Computed values

formula; space group; case; functional; remark; result; experimental value
φ-In2Ag; I4/mcm; In-site Na (Na_In), 1 out of 16; LDA; -; density of electronic states g(E) within roughly 0.4 eV on either side of the Fermi level 0.389 states/eV per atom; -
Ba2LaNbO6; C2/m; Ir substituting for Nb, 1 in 4; optB88-vdW; -; total magnetization of the cell 2 μ_B; -
AlGa4CuTe8; P-42m; neutral interstitial Te (Te_i), 28-atom supercell; CAM-B3LYP; -; "calculated max. energy gap near EF 2.632 eV; calculated highest occupied to lowest unoccupied eigenvalue gap 2.632 eV"; -
RhTi2; I4/mmm; Rh-site Ga (Ga_Rh), 1 out of 9; TM; -; density of electronic states g(E) within roughly 0.4 eV on either side of the Fermi level 0.647 states/eV per atom; -
CsCl-type AlPd; -; -; r2SCAN; -; density of electronic states g(E) within roughly 0.4 eV on either side of the Fermi level 0.305 states/eV per atom; -
ordered In0.5Ga0.5P0.375As0.625; P3m1; -; r2SCAN; -; "lattice constant a 4.093 angstrom; lattice parameter c 27.13 angstrom"; -
beta-As2Te3; R-3m; sheet, 3 layers; rVV10; -; E_vac − E_VBM 4.94 eV; -
GaAl3P3Bi; R3m; -; PBEsol; -; "shear modulus (VRH average) 37.23 GPa; Young's modulus (Voigt–Reuss–Hill average) 95.08 GPa; elastic constant C11 129.1 GPa; elastic constant C12 45.86 GPa; elastic constant C13 40.06 GPa; elastic constant C33 129.6 GPa"; -
ordered Na0.5Li2.5TeF; I4/mmm; -; HSE06; -; "polycrystalline P-wave velocity 4.617 km/s; vt (polycrystal) 2.777 km/s; Debye characteristic temperature from elastic data 365.0 K"; -
GeS2; P42/nmc; -; r2SCAN+D3(BJ); -; "lattice constant a 3.476 angstrom; lattice parameter c 11.01 angstrom"; a = 3.469, c = 10.975 Å (powder, Rietveld refinement)
In4Ba3Ge2(010) surface; C2/m; film thickness 9.5 Å; PBEsol; -; "mean nearest-neighbour (NN) spacing 2.948 angstrom; distance between the top and bottom atomic planes of the slab 7.518 angstrom; shortest interatomic distance d_min 2.672 angstrom"; -
Pt3BSi8P6; P1; well-separated dopants; r2SCAN+rVV10; doubtful; calculated max. energy gap near EF 0.658 eV; -
ZnBa2AsSb; P2_1/m; -; MACE-MPA-0 (machine-learned potential); -; bulk modulus K 28 GPa; -
Ti2HfC3; I4/mmm; -; r2SCAN; -; density of electronic states g(E) within roughly 0.4 eV on either side of the Fermi level 0.135 states/eV per atom; -
AgIBr2(100) surface; C2/m; film thickness 14.7 Å; LDA; doubtful: it includes the strain energy of another functional's geometry; specific surface energy 0.17 J/m2; -
GaIr2CaSi(100) surface; P4/nmm; film thickness 8.2 Å; PBEsol; -; specific surface energy 1.67 J/m2; -